Crystal, Space group, System, Method, Result, measured
Cu4PtNb, F-43m, +2.4% biaxial strain parallel to (001), BLYP, mean density of states in a window of roughly ±0.2 eV centred on EF 0.601 states/eV per atom, -
Al4Ag2PtIr, P4mm, "+3% [100] uniaxial strain, lateral dimensions fixed", DFT (LDA), mean density of states in a window of roughly ±0.2 eV centred on EF 0.332 states/eV per atom, -
LaAgZn2, Fm-3m, -, DFT-PBEsol, mean density of states in a window of roughly ±0.2 eV centred on EF 0.405 states/eV per atom; ⟨vF⟩ 4.842 10⁵ m/s; Voigt–Reuss–Hill shear modulus 18.23 GPa; modulus of elasticity (Hill average) 50.55 GPa; stiffness matrix element C11 100.5 GPa; stiffness matrix element C12 61.04 GPa, -
AlPd8, I4/mmm, P = 6 GPa, DFT-PBEsol, mean density of states in a window of roughly ±0.2 eV centred on EF 1.034 states/eV per atom, -
BaY2O2, I4/mmm, -, DFT-r2SCAN, mean density of states in a window of roughly ±0.2 eV centred on EF 0.517 states/eV per atom, -
Hf2TaSe6, C2/m, -, MVS, mean density of states in a window of roughly ±0.2 eV centred on EF 0.308 states/eV per atom, -
Sb2Al2NAs3, P-4m2, -, DFT-PBEsol, mean density of states in a window of roughly ±0.2 eV centred on EF 0.409 states/eV per atom, -
NiIr7, Fm-3m, -, DFT-PBEsol, mean density of states in a window of roughly ±0.2 eV centred on EF 1.106 states/eV per atom; electron spin polarization in an energy window around EF 2.23 %; Voigt–Reuss–Hill shear modulus 210.4 GPa; modulus of elasticity (Hill average) 529.4 GPa; stiffness matrix element C11 575.5 GPa; stiffness matrix element C12 258.8 GPa, -
Nd2NiO4, I4/mmm, -, DFT-r2SCAN, mean density of states in a window of roughly ±0.2 eV centred on EF 1.352 states/eV per atom; electron spin polarization in an energy window around EF 76.16 %; highest spin magnetic moment among all atomic sites 2.574 Bohr magnetons, "Nd2NiO4 (P42/ncm): ordered moment = 3.2 μB (for Nd, at 1.5 K, by neutron diffraction, on a polycrystal)"
Hg2ZnTe3, P-3m1, -, PBEsol+D3(BJ), mean density of states in a window of roughly ±0.2 eV centred on EF 0.467 states/eV per atom, -
Mo5Ta2Ti, I4/mmm, uniaxially strained by +1.6% along [110], DFT (LDA), mean density of states in a window of roughly ±0.2 eV centred on EF 0.774 states/eV per atom, -
Sn4CuPd2Co, P3m1, fixed CoAu2CuSn4 cell, MVS, mean density of states in a window of roughly ±0.2 eV centred on EF 0.589 states/eV per atom, -